cubic strontium titanate (Pm-3m) / PBEsol (remark: without LO-TO splitting) / maximum zone-center phonon frequency (no LO-TO splitting): 533 cm⁻¹ [measured: highest zone-centre phonon = 546.1 cm⁻¹ (cubic perovskite, single crystal, 300 K, FTIR reflectivity)]
BaGa2As2 (P21/c), -1.2% biaxial strain in the (001) plane / PET-OMat-S (machine-learned potential) / strain-induced change in total energy: 1.329 meV atom⁻¹ / average in-plane stress (tensile positive): -0.662 GPa
CdMgSTe (R3m) / LDA / effective mass of electrons: 0.11 m_e
beta-GaSe (P63/mmc), +1.6% biaxial strain in the (0001) plane, other dimensions held / vdW-DF-cx / frequency of the lowest Γ-point optical mode (negative values denote imaginary frequencies): 11.08 cm⁻¹